Cu3(BO3)2 (#189) / r2SCAN / volume per atom 15.8 Å³/atom; vs experiment: Cu3(BO3)2 (P-1): volume 10.25 Å³/atom (diffraction)
Li2WO4(IV) / HSE06 / volume per atom 10.1 Å³/atom; vs experiment: volume 10.36 Å³/atom (diffraction)
Pb3TeI4 (#164) / r²SCAN+rVV10 / volume per atom 40.4 Å³/atom
Na2LiNiSbO5 (#2) / r²SCAN+U / volume per atom 10.7 Å³/atom
KCu4Te3Se (#166) / r2SCAN / volume per atom 27.9 Å³/atom
Rb2CrO4 (Pnma) / r2SCAN / volume per atom 18.5 Å³/atom; vs experiment: volume 18.45 Å³/atom (293 K, diffraction)
KCu2F7 (#71) / r2SCAN / volume per atom 13.6 Å³/atom
HfTi5Al3 (P-6m2) / r2SCAN / volume per atom 17.0 Å³/atom
Ba2Fe2O5 (#74) / r2SCAN / volume per atom 14.6 Å³/atom
MgReO4 (#13) / r2SCAN / volume per atom 10.9 Å³/atom
NaTl-type LiIn / PBE / volume per atom 20.5 Å³/atom; vs experiment: volume 19.53 Å³/atom (diffraction)
Ti3Os2Cu2 (I4/mmm) / PBE / volume per atom 14.2 Å³/atom
LaGaAl (#187) / r2SCAN / volume per atom 24.7 Å³/atom
L10 CoNi / PBE / volume per atom 10.9 Å³/atom
CsSnVSe4 (#4) / r²SCAN+rVV10 / volume per atom 31.9 Å³/atom
V3B4As2 (P-3m1) / PBE / volume per atom 10.6 Å³/atom
Li2VIO7 (#1) / r²SCAN+U / volume per atom 11.4 Å³/atom
CoSO4 (#82) / r²SCAN+U / volume per atom 15.3 Å³/atom; vs experiment: CoSO4 (Pnma): volume 11.45 Å³/atom (diffraction)
alpha-HfNBr / r²SCAN+rVV10 / volume per atom 21.0 Å³/atom; vs experiment: volume 21.12 Å³/atom (diffraction)
NbAs2 (#12) / r²SCAN+rVV10 / volume per atom 18.1 Å³/atom; vs experiment: volume 18.01 Å³/atom (295 K, diffraction)
ferruccite (NaBF4) (Cmcm) / r2SCAN / volume per atom 12.6 Å³/atom; vs experiment: volume 12.11 Å³/atom (diffraction)
Cs2BaCl4 (#122) / r²SCAN+rVV10 / volume per atom 33.5 Å³/atom
Cs4CuAuSb2 (C2/m) / r²SCAN+rVV10 / volume per atom 39.8 Å³/atom
KAlICl3 (#14) / r2SCAN / volume per atom 33.9 Å³/atom